Simulation summary

Q: What does LDA give for tetragonal Ca2ZrSnO6 in P4/mmm?
A: The bulk modulus is 177 GPa.

Q: What does SevenNet-0+D3(BJ) (machine-learned potential) give for fluorite TiO2 in Fm-3m?
A: The formation energy is -2.95 eV/atom.
Measurements on TiO2 (tetragonal (γ)) find a formation enthalpy of -944 kJ/mol (298 K).

Q: What does LDA give for alpha-MgCl2 in R-3m?
A: The calculated smallest direct gap is 5.199 eV.
In experiments on MgCl2 (R-3m), the band gap is 9.2 eV.

Q: What does GFN1-xTB (tight binding) give for wurtzite GaP (-0.5% uniaxial strain along [11-20])?
A: The volume is 22.5 Å³/atom.
Experiment gives unstrained GaP (F-43m) a volume of 20.24 Å³/atom (diffraction).

Q: What does PET-MAD-S 1.6+D3(BJ) (machine-learned potential) give for monoclinic In2SeS in Cm?
A: The energy relative to the Pm order with 50% unlike pairs is 2.229 meV/atom.

Task: estimate the PBEsol result for orthorhombic Pb2LaNbO6 in Pmm2 (remark: doubtful).
Answer: hole mass (harmonic mean over directions) 0.977 m_e

Task: estimate the AM05 result for rhombohedral Sn2HfZrO6 in R3m.
Answer: calculated smallest direct gap 2.735 eV

Q: What does PBE give for Ruddlesden–Popper Sr3Ti2O7 (+1% biaxial strain in the (001) plane)?
A: The strain normal to the (001) plane is -0.672 %.

Task: estimate the MACE-MPA-0 (machine-learned potential) result for TiWSi4 in Amm2 (remark: doubtful: it relaxed to a cell whose proportions differ from the given one's by over 8%).
Answer: volume 13.8 Å³/atom

Q: What does PBEsol give for tetragonal Pb2HfTiO6 in P4mm (-2% biaxial strain in the (001) plane) (remark: doubtful)?
A: The electron effective mass is 0.94 m_e.

Task: estimate the CHGNet 0.3.0 (machine-learned potential) result for TiN.
Answer: volume 9.6 Å³/atom
Measurements on it find a volume of 9.51 Å³/atom (diffraction).

Task: estimate the PBE result for monoclinic CuIn2Al3O8 in Cm.
Answer: magnetic moment 0.01 μB/atom